optB88-vdW//rev-vdW-DF2 run on reaction AlCpI2* → AlI2* + (Cp)* on Al-terminated NiAl(100) (remark: the same calculation in rev-vdW-DF2 missed its lab check; an adsorbate's ring lies on the surface, and has nearly left its metal) finished: activation barrier relative to the adsorbed reactant = 0.13 eV
HSE06 run on Al replacing Si near the interface of Si3N4 on the polar Al0.25Ga0.75N surfaces, 2.6 Å into amorphous Si3N4 from interface 1 (metal-polar Al0.25Ga0.75N(0001)/Si3N4), site bonded to 4 N (remark: one site in one model; involves a charge at which the stack's own anions bond to each other; the defect moves or rebonds away from this site; not converged with the cell's size; this method missed its lab check) finished: defect level (+1/-1) above EV of a-Si3N4 = 0.52 eV, trap depth below the conduction band of amorphous Si3N4, +1/-1 transition = 3.92 eV
PBEsol + Landauer transport run on W/TiN/W via interface, bcc (110) on both sides, with ≈5 Å of melt-quenched TiN, lowest-E of 3 small models, layers in order from the bottom up, parallel close-packed rows (remark: the same calculation in r2SCAN missed its lab check on sharp joins of pure metals; a learned potential made the glass; the film has reacted with the leads) finished: RA = 3.18 fΩ m², average reflection probability R = 73.9 %, Landauer conductance per unit area = 0.2322 ×10¹⁵ S/m²
PBEsol run on polar orthorhombic (Pca21) HfO2 with Na on 6.25% of the cation sites and compensating vacancies on 4.69% of the O sites, stress-free, one quasi-random Hf30Na2O61 cell, single domain, axis 1 the long one and 3 along the polarization as counted from fluorite (remark: not checked against measurements) finished: 31 component of the piezoelectric stress tensor e = 0.68 C m⁻², 32 component of the piezoelectric stress tensor e = -0.98 C m⁻², 15 component of the piezoelectric stress tensor e = 0.24 C m⁻², 24 component of the piezoelectric stress tensor e = 0.86 C m⁻²
optB88-vdW//rev-vdW-DF2 run on splitting of surface-bound ScI3 into surface-bound ScI2 and I on the Al/Sc-terminated (111) face of Al3Sc already carrying 3.4 CH3CH(CH2)CH3 adsorbates per square nanometer, lateral cell area: 1.16 nm² (remark: the same calculation in rev-vdW-DF2 missed its lab check on clean surfaces' barriers; the barrier may be too high, as the path starts above the reactants' lowest state; the saddle has no imaginary mode on a rigid slab; the layer rearranges into a higher form than its reference, and a lower one may exist; any barrier to entering the layer is left out) finished: TS energy vs. gas-phase reactant = -0.83 eV
r2SCAN+rVV10 run on α-cristobalite SiO2(101) with 4.9 single silanols per nm², band of the symmetric C-H stretch of CH3 bonded to O (3 modes per cell) at the reacting site before the step O-Hf(OMe)3* + H2S → O-Hf(OMe)2(SH)* + MeOH (earlier: Hf(OMe)4 monomer binds at O-H and loses OMe as MeOH), 1.6 nm² cell (remark: not checked against measurements) finished: infrared band strength per cell for out-of-plane polarisation = 88 km/mol
HSE06 on r2SCAN geometries run on P-4m2 phase of InAlP2 with silicon substituted for 6.25% of its indium atoms (6.8×10²⁰ dopants per cm³), periodically doped ordered alloy, neutral impurities, r2SCAN cell parameters from before doping, excluding SOC (remark: not checked against measurements) finished: free-electron-to-donor ratio n/ND = 1, computed host Eg without dopants = 2.267 eV
HISS run on wurtzite aluminum nitride, V_N-B_Al, N↑ − N↓ equivalent to 0 μB at q = +1 and 1 μB at q = 0 (remark: such values missed their lab check) finished: vertical optical emission energy, conduction band to defect, charge +1 before capture = 0.54 eV, E_opt (vertical), electron photoionization to the conduction band from charge 0 = 2.49 eV, vertical luminescence energy for valence-band hole capture, initial defect charge 0 = 4.13 eV, vertical photoionization energy for hole emission from charge state +1 = 6.08 eV
binary-encounter-Bethe (BEB) theory on G0W0 levels//ωB97X-D3(BJ) run on gaseous Mo(OH)2, name: dihydroxomolybdenum (remark: not checked against measurements) finished: total EI cross section (8 eV) = 0.00242 Å², total EI cross section (10 eV) = 0.482 Å², total EI cross section (12 eV) = 1.12 Å², total EI cross section (15 eV) = 2.54 Å², total EI cross section (20 eV) = 4.70 Å², total EI cross section (30 eV) = 7.44 Å²
PBE0-D3(BJ)//ωB97X-D3(BJ) run on the reactant complex of the gas-phase abstraction Si(OCH3)4 + Br → Si(OCH2)(OCH3)3 + HBr, doublet (remark: not checked against measurements) finished: enthalpy relative to the separated reactants at 298 K = -15.7 kJ/mol
DD-PBE0 on HSE06 geometries run on beta-gallium oxide (C2/m, No. 12), Fe_Ga-F_O, charge 0, spin 2, on the O site with 3 Ga at a mean 1.91 Å and the Ga site with 6 O at a mean 2.00 Å, about C1 symmetry, nucleus: Ga with 4 O at 1.82 to 1.87 Å, 3.3 Å from the atom with the most spin finished: ⁶⁹Ga quadrupole coupling constant = 18.0 MHz, spin-up minus spin-down electron count in the atom's Voronoi cell = 0.004 electrons
PBEsol on r2SCAN geometries run on NbC (Fm-3m), Ge on C's site (remark: not checked against measurements; the ideal crystal is unstable in this method) finished: heat of solution of germanium (references: bulk Ge, diamond-phase carbon) = 3.47 eV
PBEsol run on tetragonal (P42/nmc) HfO2 with S on 3.12% of the anion sites, stress-free, Hf32O62S2 cell (remark: not checked against measurements; the tetragonal cell is distorted, and is tetragonal only on average) finished: ⟨ε∞⟩ = 5.33
r2SCAN+rVV10 run on amorphous Si3N4 with 4.3 NH2 and 4.3 NH per nm², etch step (*N)3Si(NH2) + HF(g) + HF(g) → (*N)3SiF + HF(g) + NH3(g) (HF replacing NH2, with a second HF as the proton's relay), initial first coordination shell of one Si: four N neighbors at 1.73, 1.73, 1.79, 1.79 Å, in-plane cell area 1.16 nm² (remark: this method missed its lab check on barriers; a higher saddle may lie on the way; its edge-sharing tetrahedra may be unusually reactive; one patch of a glass that a learned potential made; one site of one small amorphous model; the saddle covers only a later part of the step; the surface is metastable, as it has a lower form) finished: forward activation barrier starting from the adsorbed reactant = 0.78 eV, ETS − E_separated reactants = -1.12 eV, overall activation energy with desorption included, taken as the largest climb from any state to a later one = 0.95 eV
HSE06 run on theta-alumina (C2/m, No. 12), V_Al-Hf_Al, most favourable atomic arrangement for each defect charge (remark: the spin is unsure; the supercell may bias an open shell's anisotropy; not checked against measurements) finished: rate of change of formation energy with (001) in-plane biaxial tensile strain at charge 0 = -154 meV/%, strain derivative of the defect formation energy under uniaxial tension along [100], charge state 0 = -196 meV/%
rev-vdW-DF2 run on clean (111) surface of iridium, band of the skeletal bend at CH bonded to two C and Ir (mixed with the antisymmetric Ir-C stretch of CH bonded to two C and Ir; the 3rd highest in wavenumber of 4 such; one mode per cell) at the reacting site after the step RuCp2 → Ru(C5H5)* + C5H5*, A_cell = 1.0 nm² (remark: not checked against measurements; the product may have lower forms) finished: infrared band strength per cell for out-of-plane polarisation = 0.0 km/mol
PBEsol on HSE06 geometries run on diamond cubic silicon, Cr_i-In_Si, charge +1, spin 2, about Cs symmetry, nucleus: Si with 4 Si at 2.33 to 2.41 Å and 1 Cr at 2.56 Å, 2.56 Å from the atom with the most spin (remark: the isotropic part lacks core polarization) finished: ²⁹Si isotropic hyperfine coupling constant = 5.50 MHz, anisotropic ²⁹Si hyperfine constant b (A∥ = a + 2b) = 0.94 MHz
r2SCAN run on non-crystalline In-Ga oxide of metal composition In:Ga = 1:1, O atom (bonded to 2 In; 3.64 Å from the defect) at an O vacancy with one H 2.5 Å away (charge -1; as H on metal; the missing O was bonded to 3 In; the metals nearest to the vacant site are In at 1.6 Å, In at 1.9 Å, In at 2.2 Å, Ga at 3.2 Å and In at 3.5 Å) (remark: such values missed their lab check; a learned potential made the glass; metals trap two of the electrons, and in HSE06 such forms are almost never as stable as charge +1) finished: electric quadrupole coupling constant C_Q of the O-17 nucleus = 5.50 MHz, electric-field-gradient (EFG) asymmetry η = 0.75
r2SCAN ΔSCF on HSE06 geometries run on SiO2/4H-SiC(11-20) stack, O atom (bonded to 3 Si at 1.71 to 1.90 Å; 2.3 Å from the defect's centre; 0.5 Å into the 4H-SiC from the interface) at a Si vacancy (charge +2; 2.2 Å into the 4H-SiC from the interface) in a stack (remark: atoms' shifts narrowly missed their lab check; one small model of the interface; includes a wider rearrangement of the stack; atoms move off their sites; includes this model's interface dipole) finished: O 1s chemical shift from the average binding energy in the bulk-like region of the amorphous SiO2 in the absence of the defect = 1.68 eV
LDA on r2SCAN+rVV10 geometries run on a shorted capacitor of tetragonal (P4mm) PbTiO3 (001) between Au(001) electrodes, 16 cation planes thick, ending in TiO2 below and PbO above, fcc Au strained to fit the film, abrupt single-domain model, polarized toward the top interface, reached by spontaneous reversal from the opposite polarity (remark: the same calculation in HSE06 missed its lab check; the electrode is strained by up to 5.7%; a band edge may be pinned at the Fermi level) finished: n-type Schottky barrier with polarisation pointing away from the interface = 0.94 eV, electron barrier height for polarization directed toward the interface = 0.29 eV, depth of the valence-band maximum below the electrode Fermi level (P away from the interface) = 0.65 eV, φBp at the interface where P points from the film into the electrode = 1.30 eV
r2SCAN run on C (Fd-3m), Be on C's site next to interstitial H, charge -1 (remark: such values missed their lab check; one k-point can split like atoms by about 0.3 eV) finished: initial-state C 1s core-level binding energy shift relative to the pristine crystal, averaged over 2 atoms at 2.6 Å from the defect center (higher value of 2 inequivalent site types at that distance) = -0.61 eV, initial-state C 1s BE shift vs. the perfect crystal (avg. of 2 atoms, 2.8 Å from defect center) = -1.06 eV, initial-state C 1s BE shift vs. the perfect crystal (avg. of 2 atoms, 2.9 Å from defect center) = -1.03 eV
HSE06 run on Se replacing a dangling-bond N atom whose three back-bonds go to Ga, near the SiO2/Al0.25Ga0.75N interface on the polar faces of Al0.25Ga0.75N, 1.1 Å deep in Al0.25Ga0.75N, interface 2, N-face (000-1) Al0.25Ga0.75N/SiO2 (remark: one site in one model; not checked against measurements) finished: passivation reaction energy (negative if exothermic) exchanging atoms with trigonal Se and N2 molecules (Fermi level at mid-gap of Al0.25Ga0.75N) = 0.08 eV
harmonic transition-state theory on rev-vdW-DF2 run on CH3O* → CH3* + O* on Al/Cu-terminated θ-CuAl2(101) (remark: this method missed its lab check on barriers) finished: log10(k1/s⁻¹), forward step, T = 200 °C = -0.7, log10(k1/s⁻¹), forward step, T = 300 °C = 1.8, log10(k1/s⁻¹), forward step, T = 400 °C = 3.6, log10 of the reverse rate constant in s⁻¹ at 300 °C, per site at unit coverages = -9.4
RPBE run on zirconium (Zr) (P63/mmc, No. 194), pure shear stress on the (10-10) plane in the [-12-10] direction (remark: the same calculation in r2SCAN missed its lab check) finished: τ_ideal (true shear stress, first peak) = 2.38 GPa
harmonic transition-state theory on RPBE//rev-vdW-DF2 run on reaction Ru(C6H6)* → Ru(cyclo[CCHCHCHCHCH])* + H* on Al/Ru-terminated RuAl(110) finished: log10(k1/s⁻¹), forward step, T = 200 °C = -0.2, log10(k1/s⁻¹), forward step, T = 300 °C = 2.0, log10(k1/s⁻¹), forward step, T = 400 °C = 3.6
ωB97X-D3(BJ) run on transition state of the gas-phase abstraction Cu(iPr-amd) + O → Cu(CH3CH(CH3)NC(CH3)NC(CH3)CH3) + OH, triplet path; iPr-amd: N,N'-diisopropylacetamidinate finished: absolute value of the imaginary frequency = 1553 1/cm, Cu–O bond length (additional bond between the reactants) = 1.80 angstrom, Mayer bond order of the additional Cu–O bond between the two reactants = 0.96, sum of Hirshfeld charges on the atoms of the first reactant = 0.44 e, total spin population on the atoms of the first reactant = 1.28
harmonic transition-state theory on optB88-vdW//rev-vdW-DF2 run on Al(CH3)2* + CoCl2* → Al(CH3)2Cl* + CoCl* on Co(0001) (remark: the same calculation in rev-vdW-DF2 missed its lab check on barriers; the path may rise further; only an estimate, as no saddle converged; a reactant or product has no intact minimum; further bonds break past the saddle) finished: log10 of the forward rate constant in s⁻¹ at 200 °C, per site at unit coverages = 9.9, log10 of the forward rate constant in s⁻¹ at 300 °C, per site at unit coverages = 10.3, log10 of the forward rate constant in s⁻¹ at 400 °C, per site at unit coverages = 10.7
RPBE//rev-vdW-DF2 run on HCO(ads) on Mo(321) with an initial acetylacetonate coverage of 1.8 per nm², 1.67 nm² cell, acac: acetylacetonate (remark: the same calculation in rev-vdW-DF2 missed its lab check on clean surfaces; the layer has a lower arrangement that the search missed; the clean surface's cell may differ in width) finished: weakening of adsorption relative to the clean surface (positive if weaker) = 0.14 eV
PBEsol run on single Ti adatom at a close-packed step on the W(110) surface (remark: the same calculation in r2SCAN+rVV10 missed its lab check on metal adatoms) finished: Ead at the lower side of the step edge (isolated-atom reference, negative = stable) = -6.716 eV
HSE06//r2SCAN+rVV10 run on Cl-covered 4H-SiC(11-20) (bare starting surface, 3.7 Cl nm⁻²), removal of one surface atom as SiCl(g), A = 1.07 nm² per surface cell (remark: not checked against measurements; an upper bound) finished: energy cost of removal at the easiest site found, with any ligands abstracted from the surface = 4.94 eV
RPBE run on Cu6Sn5 (C2/c, No. 15), η′-phase structure, axes b < c < a, β = 98° finished: cell parameter a = 11.268 angstrom, cell length b = 7.470 angstrom, lattice parameter c = 10.050 angstrom, unit-cell angle β = 98.56 degrees [experiment: a = 11.022, b = 7.282, c = 9.827 Å (on the paper's own axes)]
HSE06 on r2SCAN geometries run on non-crystalline Ga-Zn oxide of metal composition Ga:Zn = 2:1, O atom (bonded to 3 Ga; 2.51 Å from the defect) at interstitial H (charge -1; as a hydroxyl; nearest metals Ga at 2.5 Å, Ga at 2.7 Å, Ga at 3.1 Å, Ga at 3.3 Å and Ga at 3.3 Å) (remark: such values missed their lab check; a learned potential made the glass; metals trap two of the electrons; includes a lasting rearrangement of the glass) finished: electric quadrupole coupling constant C_Q of the O-17 nucleus = 4.92 MHz